DFT results

| compound | symmetry | system | method | remark | result | lab value |
|---|---|---|---|---|---|---|
| hexagonal TaP | P-6m2 | (11-20)-oriented surface, 11.6 Å thin film | DFT (PBE) | - | WF 4.17 eV | - |
| cubic SnAgLi2 | Fm-3m | - | DFT (PBE) | - | near-Fermi-level density of states (DOS, window half-width ≈ 0.4 eV) 0.309 states/eV per atom | - |
| tetragonal GeSc2Te4 | I-4m2 | (100)-oriented surface, 5.9 Å thin film | PET-MAD-S 1.6 (machine-learned potential) | - | surface energy σ 0.19 J/m² | - |
| CuAl | - | (11-20) surface slab, ~10 Å thick, outermost Al replaced by Sn | DFT (PBE) | - | near-Fermi-level density of states (DOS, window half-width ≈ 0.2 eV) 0.225 states/eV per atom | - |
| Sn3Se4S2 | - | 2D slab | DFT (PBEsol) | - | electron affinity 5.21 eV | - |
| orthorhombic MoTiGe2Si2 | F222 | (110)-oriented surface, 4.2 Å thin film | DFT (PBE) | - | surface energy σ 1.18 J/m² | - |
| rhombohedral ordered Cd0.75Zn0.25S0.5Se0.5 | R3m | (11-20)-oriented surface, 6.2 Å thin film | PBE+D3 | - | ionization potential 5.81 eV | - |
| monoclinic ordered Ga0.5Al0.5N | Cm | (010)-oriented surface, 6.3 Å thin film | PBE+D3 | - | electron affinity 3.50 eV | - |
| tetragonal IrO2 | P4_2/mnm | (100)-oriented surface, 6.7 Å thin film | DFT (PBE) | - | WF 6.27 eV | - |
| delafossite CoPdO2 | R-3m | (11-20)-oriented surface, 4.2 Å thin film | DFT (PBE) | doubtful: it includes the strain energy of another functional's geometry | surface energy σ 1.52 J/m² | - |
| rhombohedral ordered Cs0.5Rb0.5H | R-3m | (11-20)-oriented surface, 6.6 Å thin film | PBE+D3(BJ) | - | computed electronic band gap 1.85 eV | - |
| orthorhombic Cd3Ir3Th2La | Amm2 | - | optB88-vdW | doubtful: it includes the strain energy of another functional's geometry | E_mix (ref. ThIrCd and LaIrCd, both P-62m) -10.82 meV/atom | - |
| orthorhombic NiCoFe2 | Pmmm | (110)-oriented surface, 6.1 Å thin film | DFT (PBEsol) | - | average nearest-neighbor distance 2.447 Å; extent of the slab's atomic coordinates along the surface normal 4.023 Å; shortest interatomic distance 2.443 Å | - |
| NiTiSi2 | - | (001) surface slab, roughly 10 angstroms thick, using the ordered phase's crystallographic axes | DFT (PBE) | - | computed electronic band gap 0.00 eV | - |
| orthorhombic TlCl | Cmcm | Te at the Cl position, substituted fraction x = 1/12 | DFT (r2SCAN) | - | ΔE_sub 2.82 eV | - |
| trigonal SnW2S6 | P3m1 | Se at the S position (site 3 of 6), substituted fraction x = 1/24 | PBE+D3(BJ) | - | cell length a 3.299 Å; unit-cell parameter c 18.04 Å; average distance from the dopant site to its 3 nearest neighbors 2.562 Å; ΔV_atom/V_atom 0.535 % | - |
| rhombohedral perovskite AlBiO3 | - | - | DFT (PBE) | - | density 8.237 g/cm3; average nearest-neighbor distance 1.982 Å; cell length a 5.424 Å; unit-cell parameter c 13.48 Å; mean nearest-neighbour (NN) distance of aluminum for a coordination number of 6 1.948 Å | density = 8.201 g/cm³ (perovskite, from unit-cell volume), a = 5.375, c = 13.391 Å (powder) |
| trigonal ordered W0.5Mo0.5Se0.5Te1.5 | P-3m1 | - | rev-vdW-DF2 | - | cell length a 3.477 Å; unit-cell parameter c 27.66 Å | - |
| MoTaS4 | - | 2D slab | optB86b-vdW | - | near-Fermi-level density of states (DOS, window half-width ≈ 0.4 eV) 0.431 states/eV per atom | - |
| orthorhombic ordered Hf0.75Zr0.25O2 | Amm2 | neutral O vacancy (site 2 of 6), 24-atom cell, μ_i = μ_i(pure element) | DFT (PBE) | - | formation energy 6.32 eV | - |
| rhombohedral LuNaS2 | R-3m | - | SevenNet-0 (machine-learned potential) | - | average volume per atom 22.0 Å^3/atom | volume = 21.49 Å³/atom (293 K, diffraction) |
| Si2CGe | R3m | B substituting for C, 1 in 7 | DFT (PBE) | - | near-Fermi-level density of states (DOS, window half-width ≈ 0.4 eV) 0.179 states/eV per atom | - |
| hexagonal ordered W0.5Mo0.5Se2 | P-6m2 | neutral Se vacancy (next to 3 Mo), 24-atom cell, μ_i = μ_i(pure element) | rev-vdW-DF2 | - | formation energy 3.04 eV | - |
| InGa3P2As2 | Fmm2 | - | GFN1-xTB (tight binding) | - | frequency of the highest optical mode at Γ in the computed cell 337.6 1/cm; E_mix (ref. In2PAs and Ga2PAs, both P-4m2) -127.8 meV/atom | - |